Calculated properties

[r2SCAN] In₆N₅P (P31m) (remark: without LO-TO splitting): ω_max(Γ) = 569 1/cm
[MACE-MPA-0 (machine-learned potential)] Ta₂NbV₃Mn₆ (Cmmm): incompressibility = 241 GPa
[PET-MAD-S 1.6 (machine-learned potential)] GeO2 (Fddd): V/N = 10 Å³ per atom; vs experiment: GeO2 (P42/mnm): volume 9.23 Å³/atom (diffraction)
[HSE06] PdPt₂Sb₂ (R3̄m): average DOS within approximately ±0.2 eV of the Fermi level = 0.322 states/eV per atom
[PBEsol] SrAg3Ga2 (P6/mmm): average DOS within approximately ±0.4 eV of the Fermi level = 0.431 states/eV per atom
[HSEsol] χ-WCo₃, -3% uniaxial deformation along [0001] (remark: doubtful): V/N = 11 Å³ per atom; vs experiment: unstrained WCo3 (P63/mmc): volume 11.69 Å³/atom (diffraction)
[r2SCAN] CoPdCu₂N (P4/mmm): V/N = 11 Å³ per atom
[PET-MAD-S 1.6 (machine-learned potential)] La₅TiAl₂C₂ (I4/mmm) (remark: doubtful: the cell and its end members may not have kept one structure): energy of mixing ΔE_mix (reference states: Ti₃AlC and La₃AlC, both in space group Pm3̄m) = 110.2 meV per atom
[PBEsol] NiCu₄ (I4/m), biaxially strained by -2.4% in the (001) plane: V/N = 11 Å³ per atom
[r2SCAN] KNaSiF₆ (P312): V/N = 15 Å³ per atom; vs experiment: KNaSiF6 (Pnma): volume 13.94 Å³/atom (diffraction)
[RS-DDH] LiAlSiO₄ (I4̄): computed smallest valence-to-conduction band gap at the same k-point = 9.601 eV
[r2SCAN] RuGa2 (Fddd), +2% biaxial strain in the (100) plane: V/N = 14 Å³ per atom
[evGW0@PBEsol] BaCaBiSbO₆ (R3): computed VBM–CBM gap = 3.5 eV
[r2SCAN] PtSb₂ (Fm3̄m): average DOS within approximately ±0.2 eV of the Fermi level = 0.316 states/eV per atom, ⟨vF⟩ = 7.350 10⁵ m/s
[rSCAN] K₂PbZrTe₄ (P2/m) (remark: doubtful: it includes the strain energy of another functional's geometry): heat of formation = -1.0 eV atom⁻¹
[HSE06] Ca₂WO₅ (C2/c): computed VBM–CBM gap = 3.9 eV
[SevenNet-0+D3(BJ) (machine-learned potential)] O (P42/mnm) (remark: doubtful: it relaxed to a cell whose proportions differ from the given one's by over 8%): min. optical phonon freq. at Γ (imag. as negative) = -59.26 1/cm
[r2SCAN] ordered Cd₀.₂₅Mg₀.₂₅Zn₀.₅Te (I4̄): ρ = 5.139 g cm⁻³, mean nearest-neighbour distance = 2.695 Å, unit-cell parameter a = 6.336 Å, cell length c = 12.52 Å, average distance from the Mg site to its 4 nearest neighbors = 2.794 Å
[PBEsol+DMFT] NaBa₄CuC₂O₁₀ (I4̄2m), at 3 gigapascals: max. long-lived d moment (PM state) = 0.014 Bohr magnetons, largest equal-time local magnetic moment of any d shell = 0.812 Bohr magnetons
[HISS] BeCdSn2SbAs3 (Cm): V/N = 26 Å³ per atom
[PBEsol] NaAg₃ZrSe₄ (P4̄3m): V/N = 27 Å³ per atom
[DD-PBE0] Rb₂SeCl₆ (Fm3̄m): computed smallest valence-to-conduction band gap at the same k-point = 4.467 eV
[PBEsol] Zr4CO3 (P2/m): room-temperature resistivity = 28 μΩ·cm
[r2SCAN] ScAg₄ (I4/m): average DOS within approximately ±0.4 eV of the Fermi level = 0.333 states/eV per atom, highest zone-center phonon frequency of the computed cell = 211.9 1/cm
[r²SCAN+D3(BJ)-ATM] ordered CuGa₀.₅Al₀.₅O₂ (Pmma): heat of formation = -1.9 eV atom⁻¹
[PBEsol] ZrIr₂Zn (Fm3̄m), at the lattice parameters of ZrCu₂Zn: room-temperature resistivity = 11 μΩ·cm
[PBEsol] antiperovskite Co₃CuN: total magnetic moment per atom = 0.8 μB/atom
[HSE06] Ca₂SnO₄ (Pbam), biaxially strained by +3% in the (001) plane: V/N = 14 Å³ per atom; vs experiment: unstrained Ca2SnO4 (Pbam): volume 13.02 Å³/atom (diffraction)
[DD-RSH-CAM] chalcopyrite MgSiAs2 (I-42d): computed VBM–CBM gap = 1.9 eV; vs experiment: optical gap 1.83 eV (at an unstated temperature)
[r2SCAN] ordered Hf₀.₅Zr₀.₅ScGa₂Sb₂ (I4mm): ρ = 7.136 g cm⁻³, mean nearest-neighbour distance = 2.865 Å, unit-cell parameter a = 5.680 Å, cell length c = 16.23 Å, average nearest-neighbor distance around Sc (CN = 9) = 2.989 Å, average nearest-neighbor distance around Zr (CN = 9) = 2.962 Å
[HLE17] KCu₃Se₂ (P3̄m1): conduction-band effective mass = 0.77 m_0
[rVV10] Al2S2ClBr (Cm) (remark: doubtful): conduction-band effective mass = 0.51 m_0